Simulation summary

Ru3WSi4 (R3, #146) | RPA@r²SCAN | ΔE_f: -0.43 eV per atom
PdNb2 (Fmmm, #69), +1% biaxial strain in the (100) plane, other dimensions held | HSE06 hybrid DFT | D(E) averaged from about 0.2 eV below to about 0.2 eV above E_F: 0.563 states/eV per atom | average band velocity magnitude at E_F: 6.153 10⁵ m/s | elastic strain energy: 4.219 meV atom⁻¹ | average of the two in-plane principal stresses (tension taken as positive): 3.943 GPa
CuIn2PS2 (I-4m2) | DFT (PBEsol) | ΔE_f: -0.40 eV per atom
KRb4H5 (R-3m, #166) | r²SCAN+SOC | volume per atom: 26.1 Å³/atom
CuBa2LiSb2 (P-6m2, #187) | DFT-LDA (remark: doubtful: the gap is so narrow that the bands may be inverted) | m_e*: 0.32 mₑ
Pt3TeS3Se2 (P3m1) | r²SCAN+D3(BJ) | volume per atom: 20.1 Å³/atom
Ga2AgPd2Y (P-3m1, #164) | DFT (PBEsol) | D(E) averaged from about 0.2 eV below to about 0.2 eV above E_F: 0.430 states/eV per atom | G_VRH: 39.43 GPa | Hill-averaged Young's modulus: 106.0 GPa | elastic stiffness c11: 210.9 GPa | elastic stiffness c12: 101.4 GPa | elastic stiffness c13: 80.80 GPa
MgLa2Y (P4mm), +0.8% biaxial strain in the (001) plane | DFT (PBEsol) (remark: without LO-TO splitting) | maximum zone-center phonon frequency (no LO-TO splitting): 203 cm-1
Mo2WTaS8 (P3m1, #156), +1.5% biaxial strain in the (0001) plane | HISS | D(E) averaged from about 0.4 eV below to about 0.4 eV above E_F: 0.150 states/eV per atom
Mg3CdSe3Te (R3m, #160) | DFT (PBEsol) | elastic stiffness c13: 31.75 GPa | elastic stiffness c33: 72.42 GPa | elastic stiffness c44: 12.28 GPa | Poisson's ratio (Hill): 0.359 | v_L (polycrystal): 3.977 km/s | S-wave velocity of the polycrystalline material: 1.867 km/s
CuRh2Hf (Fm-3m, #225) | DFT (PBEsol) | ΔE_f: -0.57 eV per atom
Hf3CN2 (Immm, #71) | optB86b-vdW | ΔE_f: -1.74 eV per atom
Zn2Mg3Cu (Amm2, #38) | HSE06 hybrid DFT | lowest optical phonon frequency at Γ (imaginary shown as negative): 73.74 cm-1
HfNb5Pd2 (Immm), +2% biaxial strain in the (100) plane | HSE06 hybrid DFT | computed band-gap energy: 0.00 eV
RbGeAs (P3m1) | PET-OMat-S (machine-learned potential) | ΔE_f: -0.27 eV per atom
zinc-blende SiGe (F-43m), +3.6% biaxial strain in the (111) plane | HSE06 hybrid DFT | computed E_g (direct): 1.583 eV | elastic strain energy: 33.92 meV atom⁻¹ | average of the two in-plane principal stresses (tension taken as positive): 6.641 GPa
CoRuNb2 (P4/mmm, #123) | r2SCAN meta-GGA (remark: without LO-TO splitting) | maximum zone-center phonon frequency (no LO-TO splitting): 252 cm-1
GaAl2Sb3 (Imm2) | MACE-MPA-0 (machine-learned potential) | volume per atom: 29.9 Å³/atom
SrPd2P2 (P4/mmm) | HSE06 hybrid DFT | lowest optical phonon frequency at Γ (imaginary shown as negative): 101.0 cm-1
Ti3Y (Cmcm, #63) | DFT (PBEsol) | volume per atom: 19.6 Å³/atom
barium zincate (Cmcm, #63), at 8 GPa | PET-OMat-S (machine-learned potential) | lowest optical phonon frequency at Γ (imaginary shown as negative): 89.31 cm-1
SnGeSi (C2/m, #12), -2.4% biaxial strain in the (100) plane, other dimensions held | PET-OMAD-S (machine-learned potential) | elastic strain energy: 13.59 meV atom⁻¹ | average of the two in-plane principal stresses (tension taken as positive): -3.783 GPa
Ag2PtSc (P4/mmm, #123), at 10 GPa | PET-OMat-S (machine-learned potential) (remark: without LO-TO splitting) | maximum zone-center phonon frequency (no LO-TO splitting): 227 cm-1
AuCuAl2Te4 (I-42m) | r2SCAN meta-GGA | ΔE_f: -0.37 eV per atom
Ti4RuPd (P4/mmm), -1% biaxial strain in the (001) plane | HISS (remark: without LO-TO splitting) | maximum zone-center phonon frequency (no LO-TO splitting): 360 cm-1
Ba4AsP11 (P1, #1) | HSE06 hybrid DFT (remark: without LO-TO splitting) | maximum zone-center phonon frequency (no LO-TO splitting): 478 cm-1
Ti3Si3Mo2Ru4 (I4/mmm, #139) | HSE06 hybrid DFT | ΔE_f: -0.81 eV per atom
Ir5Re (Cmmm, #65), -1.5% biaxial strain in the (001) plane | OFR2 | D(E) averaged from about 0.2 eV below to about 0.2 eV above E_F: 0.769 states/eV per atom | elastic strain energy: 14.54 meV atom⁻¹ | average of the two in-plane principal stresses (tension taken as positive): -11.07 GPa
Bi2STeCl2 (P3m1, #156), +2% uniaxial strain along [0001], other dimensions held | DFT-LDA | elastic strain energy: 0.707 meV atom⁻¹ | stress along the uniaxial loading direction (positive for tension): 0.475 GPa
tantala (Pmmn, #59), -1% biaxial strain in the (001) plane | r2SCAN meta-GGA | volume per atom: 13.6 Å³/atom; vs lab value: unstrained Ta2O5 (Pmmm): volume 12.73 Å³/atom (diffraction)
LiYBr4 (C2/m) | HSE06+D3 (remark: without LO-TO splitting) | maximum zone-center phonon frequency (no LO-TO splitting): 264 cm-1
Rh2ZrHfP2 (R3m, #160) | HSEsol | computed E_g (direct): 2.004 eV